Computed values

PBE+D3(BJ) predicts that a sheet of beta-GaS [P63/mmc] (4 layers) has a mean nearest-neighbour distance of 2.340 Å, a height difference Δz between the highest and lowest atoms of 27.76 Å and an average spacing between neighboring layers of 7.706 Å.
DFT-PBEsol predicts that Ti₈V₂C₃N₃ [P3m1] (remark: doubtful: it includes the strain energy of another functional's geometry) has an E_f of -1.04 eV atom⁻¹.
PET-OMat-S (machine-learned potential) predicts that a neutral Se vacancy (next to 3 Mo) in NbMoSe4 [P-6m2] (24-atom cell, from the pure elements) (remark: doubtful: it includes the strain energy of another functional's geometry) has an energy of formation of 3.11 eV.
DFT-HSE06 predicts that a (010) slab of TiRuO₄ [Cmmm] (9.9 Å film) has a maximum local spin moment of 1.223 μ_B.
DFT-PBEsol predicts that TaNbO₅ [Pmc2₁] has a Nb–neighbour distance averaged over the 5 closest atoms of 1.921 Å.
MACE-MPA-0 (machine-learned potential) gives P incorporated on the S sublattice (next to 3 Mo) in TaMoS₂Se₂ [P3m1] (under -1.5% of biaxial strain in the (0001) plane, 1 in 8) (remark: doubtful: it includes the strain energy of another functional's geometry) a ΔE_sub of 1.35 eV.
B3LYP gives SnGe₂N₄ [P2₁/m] a calculated bandgap of 2.92 eV.
DFT-PBEsol predicts that Ta₃Nb₂Si₄C [Imm2] has a crystal density of 9.243 g cm⁻³, a mean nearest-neighbour distance of 2.447 Å, a lattice constant a of 2.906 Å, a unit-cell edge length b of 4.971 Å, a lattice parameter c of 21.22 Å and a C–neighbour distance averaged over the 6 closest atoms of 2.208 Å.
DFT (LDA) gives a (110) slab of palladium (13.9 Å film) a calculated bandgap of 0.00 eV. In experiments on bulk Pd (Fm-3m), the band gap is 0 eV (a metal, no gap).
DFT-PBE gives a (001) slab of Ta₂NbSi₆ [C222] (6.6 Å film) a mean nearest-neighbour distance of 2.615 Å, a film thickness (nucleus to nucleus) of 4.562 Å and a shortest interatomic distance of 2.560 Å.
DFT-PBE gives HfSiO4 [I41/amd] an E_f of -3.14 eV atom⁻¹. In the lab, it shows a formation enthalpy of -2050 kJ/mol (powder, 298 K, drop solution calorimetry).
DFT (LDA) gives an isolated sheet of GeCrTe₃ an ionisation energy of 5.10 eV.
PET-OMAD-S (machine-learned potential) gives B27 titanium monosilicide an atomic volume of 14.5 Å^3/atom.
PBE+D3(BJ) gives ZrTiCl₈ [P2] a crystal density of 2.707 g cm⁻³, a mean nearest-neighbour distance of 2.325 Å, a lattice constant a of 6.052 Å, a unit-cell edge length b of 7.284 Å, a lattice parameter c of 6.186 Å and an interaxial angle β in the conventional cell of 108.0 degrees.
DFT-PBE predicts that a (001) slab of sodium thallide [Fd3̄m] (11.2 Å film) (remark: doubtful) has a D(E) averaged from about 0.2 eV below to about 0.2 eV above E_F of 0.430 states/eV per atom.
revTPSS gives Pt₃PdSb₈ [R3̄] (remark: doubtful: it includes the strain energy of another functional's geometry) an E_f of -0.43 eV atom⁻¹.